Calculations on ScBi2AlO6 (R3) with TPSS yield a theoretical E_g^dir of 3.643 eV.
With PBEsol, we obtain for CaZn2N2 (P-3m1) a density of 5.444 g/cm³, an average nearest-neighbor distance of 2.158 Å, a lattice parameter a of 3.429 Å, a c of 5.955 Å and an average distance from the N site to its 4 nearest neighbors of 2.117 Å. Experimentally, it has a = 3.464, c = 6.01 Å (powder X-ray diffraction).
Calculations on 2H-Si0.5Ge0.5 with PBE yield a θ_D from the mean sound velocity of 447.0 K.
With MACE-MPA-0 (machine-learned potential), we obtain for Mn3Mo3Pt2 (P-6m2) an enthalpy of formation of -0.10 eV per atom.
Calculations on germania (GeO2) (P41212) (at 6 GPa) with LDA yield a lattice parameter a of 4.260 Å, a c of 7.058 Å, a density of 5.426 g/cm³ and an average nearest-neighbor distance of 1.753 Å. In experiments on GeO2 (rutile, P42/mnm) at ambient pressure, the density is 6.286 g/cm³ (293 K, X-ray).
With rev-vdW-DF2, we obtain for AlAsClIn (R3m) an enthalpy of formation of -0.45 eV per atom.
With PW91, we obtain for a sheet of In2Ga2SSe3 (+2.4% biaxial strain in its plane) (remark: doubtful) an electron affinity χ of 4.82 eV.
Calculations on Hg3ZnSe2TeS (Pm) with AM05 yield an average volume per atom of 28.3 A^3/atom.
With PBEsol, we obtain for BST50 (BaSrTi2O6) (Cm) (+1.5% biaxial strain in the (001) plane) a strain energy of 2.710 meV per atom and an average in-plane stress (σ_xx + σ_yy)/2 (tensile > 0) of 2.699 GPa.
With PBE0@PBE, we obtain for orthorhombic ZnSnN2 (Pna21) a theoretical VBM–CBM gap of 1.96 eV.
With PBE+U, we obtain for Sr2FeVO6 (I4/m) a largest local spin magnetic moment μ_spin of 4.260 μ_B.
With PBEsol, we obtain for C4NbTiW2 (Pmm2) a theoretical VBM–CBM gap of 0.00 eV.
With vdW-DF-C09, we obtain for 1T-platinum diselenide a DOS within ~0.2 eV of E_F of 0.243 states/eV per atom.
With LDA, we obtain for HfN2VW2 (P4mm) (at 6 GPa) a lattice parameter a of 3.044 Å, a c of 7.441 Å, a density of 15.05 g/cm³, an average nearest-neighbor distance of 2.108 Å, a smallest first-neighbour distance of nitrogen of 1.969 Å and a longest center-to-vertex distance in the N coordination polyhedron of 2.229 Å.
Calculations on AlAs2In2Sb (P3m1) with LDA yield an average volume per atom of 27.5 A^3/atom.
With HSEsol, we obtain for AsAu2BiO8 (C2) a theoretical E_g^dir of 2.582 eV.
With PBE, we obtain for Ga2AlP3 (I-4m2) a bulk modulus B_0 of 79 GPa.
Calculations on NaMg14Ta (P-6m2) with MACE-MPA-0 (machine-learned potential) yield an average volume per atom of 22.5 A^3/atom.
With HSE06@PBE, we obtain for 6H-zinc sulphide (+1.6% biaxial strain in the (0001) plane, other dimensions held) a theoretical VBM–CBM gap of 3.23 eV. When unstrained ZnS (6H, P63mc) is measured, the band gap is 3.84 eV.
Calculations on HfP2S6 (Fdd2) (+0.5% biaxial strain in the (001) plane) with TPSS (remark: doubtful) yield an electron band mass of 1.79 m0.
With LDA, we obtain for HfMo2Si2 (I4/mmm) (remark: doubtful: it includes the strain energy of another functional's geometry) an enthalpy of formation of -0.31 eV per atom.
Calculations on a sheet of PbSe2Te2Ti with MS2 (remark: doubtful) yield a work function of 5.32 eV.
Calculations on chalcopyrite AIS with HSE06@PBE yield a theoretical VBM–CBM gap of 1.42 eV. In the lab, AgInS2 (I-42d) shows a band gap of 1.9 eV (chalcopyrite, direct, at unspecified low temperature, electroreflectance).
Calculations on ordered TiSi0.5Ge0.5 (C2/m) (+2.4% biaxial strain in the (001) plane) with PBE yield an average volume per atom of 15.8 A^3/atom.
Calculations on GeS2 (Ibam) (on the lattice of SiS2) with PET-OMAD-S+D3(BJ) (machine-learned potential) (remark: without LO-TO splitting) yield a highest Γ-point phonon frequency of 460 cm^-1.
Calculations on KOSeTi (Pmm2) with r2SCAN (remark: doubtful: it includes the strain energy of another functional's geometry) yield an enthalpy of formation of -1.78 eV per atom.
With vdW-DF-C09, we obtain for wurtzite indium(III) antimonide (P63mc) (started as wurtzite) an enthalpy of formation of -0.03 eV per atom. Experimentally, InSb (zincblende, F-43m) has a formation enthalpy of -30.5 kJ/mol (300 K).
Calculations on AlGaO6Y2 (Cm) with PBEsol yield an enthalpy of formation of -2.94 eV per atom.
With PBE, we obtain for In2Ge2O7 (Fd-3m) a lattice parameter a of 9.878 Å, a density of 6.710 g/cm³ and an average nearest-neighbor distance of 1.975 Å.
Calculations on orthorhombic BTO (+0.5% biaxial strain in the (001) plane) with PBE yield a strain energy of 0.512 meV per atom and an average in-plane stress (σ_xx + σ_yy)/2 (tensile > 0) of 1.467 GPa.
With PBE, we obtain for a sheet of Bi2SnTe4 an ionization potential of 4.44 eV.
Calculations on Co2RuSi6 (P-3m1) (at 5 GPa) with PBE yield a DOS within ~0.2 eV of E_F of 0.348 states/eV per atom.